| Crystal | Space group | Case | Method | Remark | Result | expt. |
|---|---|---|---|---|---|---|
| alpha-Sc | - | - | DFT (PBE) | - | volume 24.6 Å³ per atom | volume = 24.97 Å³/atom (diffraction) |
| SiO₂ | I4₁/amd, #141 | at 4 GPa | HSEsol | - | computed smallest direct gap 9.211 eV | SiO2 (P42/mnm) at ambient pressure: optical gap = 8.75 eV (single crystal, 290 K, optical absorption threshold) |
| Ga₃TeSe₂ | Cm, #8 | - | PBE+D3(BJ) | - | electron effective mass 0.10 electron masses | - |
| Pb₂HfSnTe₆ | P-3m1, #164 | at 3 GPa | MACE-MPA-0 (machine-learned potential) | doubtful: it relaxed to a cell whose proportions differ from the given one's by over 8% | volume 31.0 Å³ per atom | - |
| ordered GaP₀.₂₅As₀.₇₅ | Amm2, #38 | -1.5% biaxial strain in the (001) plane | DFT (PBEsol) | - | volume 21.6 Å³ per atom | - |
| CdI2-type MgI₂ | - | +2.4% biaxial strain in the (0001) plane | PBE+D3 | doubtful; without LO-TO splitting | highest zone-center phonon 245 cm⁻¹ | - |
| As₂S₃ | C2/m, #12 | - | SevenNet-l3i5+D3(BJ) (machine-learned potential) | - | lowest optical phonon at the zone centre (negative if imaginary) 62.41 cm⁻¹ | - |
| B2 RuTi | - | - | DFT (PBE) | - | elastic constant C44 86.81 GPa; Poisson's ratio (Hill average) 0.284; longitudinal speed of sound in a polycrystal 6.516 km/s; transverse speed of sound in a polycrystal 3.577 km/s; elastic Debye temperature 485.4 K | - |
| SnCdTe₂ | - | sheet | rSCAN | doubtful | electron affinity 4.03 eV | - |
| WMoN2 | C2/m | +2.4% uniaxial strain along [010] | vdW-DF-cx | - | density of states within about 0.4 eV of the Fermi level 0.449 states/eV per atom | - |
| EuCd2Ag3 | Cmmm | - | DFT (PBEsol) | doubtful | density of states within about 0.2 eV of the Fermi level 0.881 states/eV per atom; spin polarisation near the Fermi level 48.57 % | - |
| TaWRu2 | Pmmm | at 10 GPa | DFT-LDA | - | density of states within about 0.2 eV of the Fermi level 0.974 states/eV per atom; mean Fermi velocity 4.590 10⁵ m/s | - |
| CaF2-type NiSi₂ | - | - | GFN1-xTB (tight binding) | - | bulk modulus 97 GPa | - |
| ordered Ge₀.₁₂₅Si₀.₈₇₅ | R3, #146 | - | LAK | - | density of states within about 0.2 eV of the Fermi level 0.043 states/eV per atom | - |
| CdBeSeTe | P3m1, #156 | - | DFT (PBE) | - | computed band gap 0.44 eV | - |
| GeO₂ | C2, #5 | - | HSE06@PBE | - | computed band gap 5.33 eV | GeO2 (rutile, P42/mnm): band gap = 4.6 eV |
| RuCo₂NiSi₈ | Pmmm, #47 | - | DFT (PBEsol) | - | lattice constant a 3.757 Å; lattice constant b 5.533 Å; lattice constant c 7.591 Å; density 5.286 g/cm³; mean distance to the nearest neighbour 2.315 Å; shortest distance from Ni to its first shell of neighbours 2.334 Å | - |
| ordered Hf₀.₇₅Zr₀.₂₅O₂ | P-1, #2 | - | r2SCAN meta-GGA | doubtful | hole mass (harmonic mean over directions) 1.280 m_e | - |
| ordered Ga₀.₂₅Al₀.₇₅N | Pm, #6 | +2% biaxial strain in the (010) plane | HSE06@PBE | - | computed band gap 4.48 eV | Ga0.25Al0.75N (alloy, wurtzite, P63mc): band gap = 5.25 eV (film, 300 K, deep-UV photoluminescence) |
| TaTe₂ | - | sheet | DFT-LDA | - | lattice constant a 3.598 Å; mean distance to the nearest neighbour 2.758 Å; height between the outermost atoms 3.629 Å; shortest distance from Ta to its first shell of neighbours 2.758 Å; longest distance from Ta to its first shell of neighbours 2.758 Å | - |
| HfSiO₄ | P-6m2, #187 | +2% biaxial strain in the (10-10) plane, other dimensions held | HSEsol | - | computed band gap 6.29 eV | unstrained HfSiO4 (amorphous): band gap = 6.0 eV |
| MgCd₃Zn₂O₆ | P3m1, #156 | - | HSEsol | - | computed band gap 0.81 eV | - |
| In₄Ga₃PAs₆ | R3m, #160 | -1% uniaxial strain along [0001] | DFT (PBE) | - | energy relative to the unstrained cell 0.834 meV/atom; uniaxial stress, positive in tension -0.963 GPa | - |
| ordered In₀.₂Ga₀.₄Al₀.₄N | R3m, #160 | - | MACE-MPA-0+D3(BJ) (machine-learned potential) | - | volume 11.7 Å³ per atom | - |
| Mg₁₃Ni₁₂Al₄ | I-43m, #217 | - | DFT (PBE) | - | magnetic moment 0.00 μB per atom | - |
| cubic BaF₂ | Fm-3m, #225 | -2% biaxial strain in the (110) plane | DFT (PBE) | - | volume 20.2 Å³ per atom | unstrained BaF2 (Fm-3m): volume = 19.86 Å³/atom (diffraction) |
| PdCoNi | P-6m2, #187 | - | DFT (PBEsol) | - | density of states within about 0.2 eV of the Fermi level 1.282 states/eV per atom; mean Fermi velocity 2.172 10⁵ m/s; spin polarisation near the Fermi level -78.06 %; largest spin moment on one atom 2.015 μB | - |
| WSSe | P-6m2 | - | r2SCAN meta-GGA | - | hole mass (harmonic mean over directions) 0.678 m_e | - |
| K4CdP2 | R-3m | +1.6% uniaxial strain along [11-20] | DFT (PBEsol) | doubtful | hole mass (harmonic mean over directions) 2.185 m_e | - |
| Fe₃PdNi₂ | C2/m, #12 | +2% biaxial strain in the (001) plane | PET-OMat-S (machine-learned potential) | - | volume 12.4 Å³ per atom | - |
| Y₅Si₃C | P6₃/mcm, #193 | - | r2SCAN meta-GGA | doubtful: the average over energy may be far from the value at the Fermi level itself, and can even change the other way | density of states within about 0.4 eV of the Fermi level 0.488 states/eV per atom | - |
| Cd₂LiGe | F-43m, #216 | at 4.5 GPa | PET-MAD-S 1.6 (machine-learned potential) | - | volume 18.0 Å³ per atom | - |